| Formula | Space group | Case | Functional | Remark | Result | measured |
|---|---|---|---|---|---|---|
| Hf4Ru3Co | Pmmm | -0.5% biaxial strain in the (001) plane | DFT-LDA | - | density of states within about 0.2 eV of the Fermi energy 0.599 states/eV per atom; largest single-site spin moment (m_max) 0.000 Bohr magnetons | - |
| MgCdS2 | P-4m2 | - | GGA-PBEsol | - | elastic modulus C13 53.41 GPa; elastic modulus C33 69.44 GPa; elastic modulus C44 26.85 GPa; ν (Hill average) 0.366; v_L (polycrystal) 4.859 km/s; aggregate shear-wave velocity V_S 2.236 km/s | - |
| Sn2N3O10 | Cm | - | DFT-LDA | doubtful: it includes the strain energy of another functional's geometry | formation energy from the elements -0.97 eV atom⁻¹ | - |
| Nd2AlNO3 | I4mm | - | PBEsol+SOC | - | magnetic moment 0.84 μ_B/atom | - |
| SrV2O4 | Cmcm | on the lattice of CaV2O4 | GGA-PBEsol | - | Debye temperature from elastic constants 728.4 K | - |
| Ti2BAs | Cmcm | - | PET-OMAD-S (machine-learned potential) | - | mean atomic volume 13.3 Å³/atom | - |
| ZnTl3AsSe4 | P1 | - | TASK | - | m_e* 0.11 m_e | - |
| PbSe | I4/mmm | - | r2SCAN+rVV10 | - | mean atomic volume 29.0 Å³/atom | PbSe (Fm-3m): volume 28.71 Å³/atom (diffraction) |
| NiAs-type NbS | P6_3/mmc | started as NiAs type | r²SCAN | - | density of states within about 0.2 eV of the Fermi energy 0.657 states/eV per atom; average Fermi velocity 5.362 10⁵ m/s; arithmetic mean of the Voigt and Reuss shear moduli 105.8 GPa; VRH-averaged elastic modulus E 267.1 GPa; elastic modulus C11 265.8 GPa; elastic modulus C12 131.0 GPa | - |
| Ba2ZnAl | Imm2 | - | HSE | without LO-TO splitting | highest optical phonon frequency at Γ 196 1/cm | - |
| Na2ScFeO4 | P2/m | - | r²SCAN | doubtful | harmonic mean of the directional hole effective masses 1.472 m_e | - |
| Ba2CoOsO6 | I4/mmm | on the lattice of Sr2CoOsO6 | GGA-PBEsol | - | incompressibility 209 GPa | - |
| CoNi2Cd | P4/mmm | - | GGA-PBEsol | - | mean atomic volume 12.5 Å³/atom | - |
| Hf2SiGeO8 | Pmma | - | N12 | - | m_e* 0.47 m_e | - |
| CoRu2Fe | P4/mmm | - | GGA-PBEsol | doubtful | magnetic moment 0.05 μ_B/atom | - |
| Zr2SiGe3 | C2 | - | DFT-LDA | - | density of states within about 0.2 eV of the Fermi energy 0.341 states/eV per atom | - |